DFT results

Compound & Symmetry & Case & lab value & Theory & Remark & Result \\
\hline
LiNbO3-type TaLiO$_{3}$ & - & - & volume = 10.57 Å³/atom (293 K, diffraction) & PBE & - & mean atomic volume 10.8 Å3/atom \\
zinc-blende AlP & - & - & formation enthalpy = -164.4 kJ/mol (zincblende, 298.15 K) & r²SCAN0 & - & formation energy from the elements -0.80 eV per atom \\
KPb2Cl5 & P21/c & - & band gap = 4.79 eV (monoclinic) & HSEsol & it relaxed far from the starting structure & theoretical smallest valence-to-conduction band separation at the same k-point 4.65 eV \\
Ba3Cr2O8 & R-3m & on the r2SCAN+U structure & - & r²SCAN+U with independent particles and HSE06's gap, where absorption reaches 1 per μm & - & theoretical optical band gap energy 2.32 eV \\
szomolnokite (FeSO4·H2O) & C2/c & - & bulk modulus = 45 GPa (high-pressure diffraction) & PBE0, Reuss's bound, as under hydrostatic pressure & - & bulk modulus B 44 GPa \\
vacancy-ordered double perovskite Rb$_{2}$TeBr$_{6}$ & Fm$\bar{3}$m, No. 225 & - & - & RPBE & - & mean atomic volume 43.7 Å3/atom \\
corundum-type Ti$_{2}$O$_{3}$ & - & - & - & r²SCAN+rVV10 & - & Ti spin moment 0.00 μ_B \\
L12 Rh$_{3}$Ti & - & - & volume = 13.96 Å³/atom (diffraction) & optB88-vdW & - & mean atomic volume 14.2 Å3/atom \\
NaV2O5 & Pmmn & on the r2SCAN+U structure & electronic permittivity = 3.9 (single crystal, along c, 300 K, oscillator fit to infrared reflectivity) & PBEsol+U & on the structure from r²SCAN+U & electronic part of the relative permittivity (ε$_{el}$) 8.39 \\
Sc-Au compound ScAu$_{2}$ & I4/mmm, No. 139 & - & formation enthalpy = -250.2 kJ/mol (high-temperature direct synthesis calorimetry) & B3LYP & - & formation energy from the elements -0.91 eV per atom \\
BaFe12O19 & P63/mmc & - & BaFe12O19 (M-type hexaferrite (magnetoplumbite), P63/mmc): highest zone-centre phonon = 720 cm⁻¹ (film, Raman scattering) & r2SCAN & without LO-TO splitting & ω$_{max}$(Γ) 688 cm-1 \\
chalcopyrite AlCuS$_{2}$ & I$\bar{4}$2d, No. 122 & - & - & OFR2 & - & modulus of elasticity in shear (isotropic) 35.9 GPa; isotropic Young's modulus 95.2 GPa; polycrystalline Poisson's ratio ν 0.323; elastic constant C$_{11}$ 118 GPa; elastic constant C$_{12}$ 72.5 GPa; elastic constant C$_{13}$ 76.0 GPa \\